Simulation summary

crystal, space group, case, theory, remark, result, expt.
beta-Sn₃N₄, -, "Ga dopant on a Sn site (Ga_Sn), 1 in 12", r2SCAN meta-GGA, -, substitution energy E_sub 0.38 eV, -
ScZnAlO4, R3m, -, r2SCAN meta-GGA, -, ΔH_f -3.01 eV atom⁻¹, -
Co₄Cu, Immm, -, DFT-LDA, -, total magnetic moment per atom 1.25 μB/atom, -
Mg5ZnO6, C2/m, "N substituting for O (next to 5 Mg and 1 Zn), 16.7% N", DFT (PBE), "doubtful: the moment doesn't fit the electron count, so bands are partly filled on this k-mesh", total spin moment per cell 0.778 μ_B; maximum spin magnetic moment on a single atom 0.359 μ_B, -
ZnGeAsP, I2₁2₁2₁, -, DFT (PBE), -, electron band mass 0.04 m₀, -
Ga₃Nb₃N₈, P6̄, -, HSE06@PBE, -, theoretical bandgap energy 1.99 eV, -
In, Im3̄m, "Pb on a lattice site (Pb_In), 1 in 32", DFT (PBE), doubtful, substitution energy E_sub 0.07 eV, -
Mg4I3Br5, -, sheet, DFT (PBEsol), -, electron affinity (EA) 2.42 eV, -
Lu₂Pt₂BiSb, R3m, "(112̄0)-oriented surface, 4.6 Å film", DFT (PBEsol), doubtful, DOS within ~0.2 eV of E_F 0.139 states/eV per atom, -
TaNbAsP, Imm2, "(0 1 0)-oriented surface, 10.2 Å film", DFT (PBEsol), -, surface formation energy 2.79 J m-2, -
NbMo₂CN₂, P3m1, "B dopant on a C site (B_C), 1 in 4", DFT (PBE), -, lattice constant a 2.928 angstrom; length of lattice vector c 8.576 angstrom; mean dopant–neighbour distance over the 6 closest atoms 2.236 angstrom; volume change per atom 0.657 %, -
ordered Ga₀.₅Al₀.₅Sb, R3m, "Cd dopant on an Al site (Cd_Al), 1 in 7", DFT (PBEsol), -, lattice constant a 4.335 angstrom; length of lattice vector c 21.42 angstrom; mean dopant–neighbour distance over the 4 closest atoms 2.741 angstrom; volume change per atom 0.764 %, -
ordered Cs₀.₂₅Rb₀.₇₅H, Pm3̄m, "neutral H self-interstitial (Hᵢ), 32-atom cell, from the pure elements", SevenNet-0 (machine-learned potential), -, E_form 0.57 eV, -
Cu, -, "(1 1 1)-oriented surface, 10.3 Å film", PW91, doubtful: it includes the strain energy of another functional's geometry, surface formation energy 1.29 J m-2, Cu (Fm-3m): mean surface energy = 1.72 J/m² (at melting point)
EuF2, Fm-3m, -, DFT (PBE), -, total magnetic moment per atom 2.33 μB/atom, -
γ-TiCu, P4/nmm, -, DFT (PBEsol), -, DOS within ~0.2 eV of E_F 0.603 states/eV per atom; average band velocity magnitude at E_F 3.908 10⁵ m/s, -
Ba2F2ClI, P4mm, -, r2SCAN meta-GGA, -, highest Γ-point phonon frequency of the simulation cell 308.7 cm^-1, -
GaSBr, Pmmn, "neutral Ga vacancy (V_Ga), 24-atom cell, from the pure elements", PBE+D3(BJ), doubtful, E_form 3.66 eV, -
B20 NiSi, P213, "(001) surface, 6.7 Å film", vdW-DF2, doubtful: it includes the strain energy of another functional's geometry, surface formation energy 0.33 J m-2, -
1T-TiSe₂, -, "free-standing 2D crystal, 1 layer", PBE+D3(BJ), -, work function φ 5.30 eV, -
Ti2CO2, I-4m2, "sheet, 1 layer", PBE+D3(BJ), -, electron affinity (EA) 5.72 eV, -
sinoite (Si₂N₂O), -, "neutral N vacancy (V_N), 30-atom cell", r2SCAN meta-GGA, -, total spin moment per cell 1 μ_B; maximum spin magnetic moment on a single atom 0.187 μ_B, -
Co3NiSi8, Pm-3m, "Sb substituting for Si, 1 in 16", SCAN, doubtful: it includes the strain energy of another functional's geometry, substitution energy E_sub 1.71 eV, -
ordered Mg₀.₇₅Zn₀.₂₅O, Pm3̄m, "Al dopant on a Zn site (Al_Zn), 1 in 8", DFT (PBEsol), -, substitution energy E_sub -1.84 eV, -
Sc2ZnO4, R3m, "neutral O vacancy (next to 3 Sc), 28-atom cell", DFT (PBE), -, average displacement of first-nearest-neighbor atoms away from the defect site -0.032 angstrom; displacement d_max of the most displaced host atom 0.067 angstrom, -
SrCl₂, Pnnm, "(1 0 0)-oriented surface, 13.2 Å film", DFT (PBEsol), -, theoretical E_g^dir 5.068 eV, bulk SrCl2 (Fm-3m): band gap = 7.5 eV (Cl K and L2)
ordered Ge₀.₅Si₀.₅O₂, Cmmm, "(0 1 0)-oriented surface, 15.3 Å film", DFT-LDA, doubtful: it includes the strain energy of another functional's geometry, surface formation energy 1.44 J m-2, -
ZrSiC₂, R3m, "neutral C self-interstitial (Cᵢ), 28-atom cell", HSE06@PBE, -, theoretical maximum gap around the Fermi energy 0.750 eV; theoretical electronic gap between occupied and empty levels 0.750 eV, -
AlGa₂N₃, Fmm2, -, rVV10, doubtful: it relaxed to a cell whose proportions differ from the given one's by over 8%, theoretical bandgap energy 0.90 eV, "AlGa2N3 (alloy, P63mc): band gap = 4.09 eV (film, photoluminescence peak)"
Ta₂Nb₄N₃, C2/m, -, DFT (PBE), -, ρ 10.58 g/cm3; mean distance to the closest neighbouring atom 2.159 angstrom; lattice constant a 5.325 angstrom; lattice parameter b 9.176 angstrom; length of lattice vector c 4.980 angstrom; conventional-cell β 90.05 °, -
HfZrSe4, P-3m1, "neutral Zr vacancy, 36-atom cell, from the pure elements", DFT-LDA, doubtful: it includes the strain energy of another functional's geometry, E_form 7.47 eV, -
Y2GaAlN4, Cm, "(010) surface, 3.5 Å film", DFT (PBEsol), -, surface formation energy 0.96 J m-2, -